At the SevenNet-l3i5 (machine-learned potential) level, ordered CdS₀.₆Se₀.₄ in I-4m2 (+1% strain applied along the [001] axis) shows an energy relative to the unstrained cell of 0.210 meV/atom and a uniaxial stress, positive in tension of 0.250 GPa. According to DFT (LDA), NbRh₂Cu in Fm-3m has a formation energy of -0.36 eV/atom. According to DFT-HSE06, CrRe₃Fe₂Al₂ in Fmmm has a formation energy of 0.35 eV/atom. According to r2SCAN0+SOC, distrontium titanate in Pbam (lattice parameters set to Sr₂HfO₄ values) has a computed band gap of 5.21 eV. Experimentally, unstrained Sr2TiO4 (I4/mmm) has a band gap of 3.52 eV (powder, 295 K, diffuse reflectance). According to PET-OMat-S (machine-learned potential), TiWInC in P6₃mc has a formation energy of -0.36 eV/atom. According to PET-OMAD-S (machine-learned potential), Ba2Pt2SnSbGe4 in Amm2 has a bulk modulus of 75 GPa. According to HSE06+D3, Hg₃As₂Br₂ in P-1 has a volume of 31.1 Å³/atom. At the LDA (VWN) level, VAu₄ in I4/m (remark: not the ground state) shows a magnetic moment of 0.35 μB/atom. Experimentally, it has a saturation moment per atom of 0.2 μB (approximate, one of several experimental values).